ordered Sc0.8Ga0.2N in I4/mmm | SevenNet-l3i5 (machine-learned potential) | volume per atom: 11.3 A^3/atom
WSe2, sheet | rSCAN | ionization potential: 5.37 eV
KI in Fm-3m | DFT (r2SCAN) | harmonic average of the effective mass of holes over crystal directions: 1.105 m_e | melting point: 864.5 K [expt.: melting point = 686 °C (cubic)]
Ba2CaTi3O9 in P-3m1 | rigid-ion Morse (force field) | G_VRH: 89.50 GPa | E_Hill: 227.7 GPa | stiffness matrix element C11: 313.5 GPa | stiffness matrix element C12: 105.7 GPa | stiffness matrix element C13: 81.73 GPa | stiffness matrix element C33: 331.8 GPa
nickeline (NiAs) in P6_3/mmc | DFT (PBE) | DOS near EF (about ±0.2 eV): 0.591 states/eV per atom | mean magnitude of the group velocity on the Fermi surface: 5.566 10⁵ m/s
NbAl2 in I4/mmm, at 6 GPa | PW91 | DOS near EF (about ±0.2 eV): 0.678 states/eV per atom | mean magnitude of the group velocity on the Fermi surface: 4.674 10⁵ m/s
ZnSnO3 in R3c | PBE+D3(BJ) | volume per atom: 11.6 A^3/atom
LuCu2Tl in Fm-3m | PET-OMAD-S (machine-learned potential) | bulk modulus: 90 GPa
Cu in Fm-3m | DFT (PBEsol) | mass per unit volume: 9.215 g/cm³ | average nearest-neighbor distance: 2.530 Å | lattice parameter a: 3.578 Å | ⟨dNN⟩ (Cu site, 12-fold coordination): 2.530 Å [expt.: density = 8.96 g/cm³ (cubic, 298 K), a = 3.615 Å (face-centered cubic, 300 K)]
Hf2Nb3 in Fmmm, +0.75% (100) biaxial strain | PET-OMat-S (machine-learned potential) | total energy per atom referenced to zero strain: 0.798 meV/atom | average in-plane stress (tensile positive): 0.836 GPa
Ta2TiVC4 in C2/m, +1.2% [010] uniaxial strain | DFT (PBEsol) | DOS near EF (about ±0.2 eV): 0.416 states/eV per atom | total energy per atom referenced to zero strain: 2.173 meV/atom | uniaxial stress (tension positive): 5.959 GPa
TiMoSe4 in P-6m2, -1% uniaxial strain along [0001] | PBE+rVV10L (remark: doubtful) | DOS near EF (about ±0.2 eV): 0.240 states/eV per atom
half-Heusler ScPdSb, +2.25% (110) biaxial strain, out-of-plane dimension fixed | DFT (PBE) | total energy per atom referenced to zero strain: 14.82 meV/atom | average in-plane stress (tensile positive): 4.534 GPa
SnMgTe2 in R-3m | DFT (PBEsol) | E_f: -0.53 eV per atom
AuAlCl4 in C2/m | DFT (LDA) | calculated minimum vertical band gap: 1.649 eV
ordered Cd0.5Zn0.5F2 in Cmmm, -3% [100] uniaxial strain | DFT (PBEsol) | static relative permittivity: 8.9
Al3PAs2 in I-4m2 | HSE06@PBE | calculated VBM–CBM gap: 2.15 eV
Co2Pd in P4/mmm | WC (remark: doubtful: it includes the strain energy of another functional's geometry) | E_f: 0.89 eV per atom
CaF2 in Fm-3m | revPBE | conduction-band effective mass: 0.56 m_e
ordered Cd0.5Zn0.5Te in Pmm2, +1.5% (001) biaxial strain, out-of-plane dimension fixed | DFT (PBEsol) | conduction-band effective mass: 0.05 m_e
CdZnO2 in P3m1, +1.5% shear strain between [0001] and [1-100] | DFT (PBE) | calculated VBM–CBM gap: 0.00 eV
CaZnPI in R3m | PET-MAD-S 1.6+D3(BJ) (machine-learned potential) (remark: doubtful: it relaxed to a cell whose proportions differ from the given one's by over 8%) | stiffness matrix element C44: 1.09 GPa
Hg2GeSe4 in I-4, +1.5% (100) biaxial strain | DFT (PBEsol) | total energy per atom referenced to zero strain: 1.293 meV/atom | average in-plane stress (tensile positive): 0.553 GPa
Nb3Mo2CN4 in Amm2, -0.75% (001) biaxial strain | SevenNet-0 (machine-learned potential) | volume per atom: 10.8 A^3/atom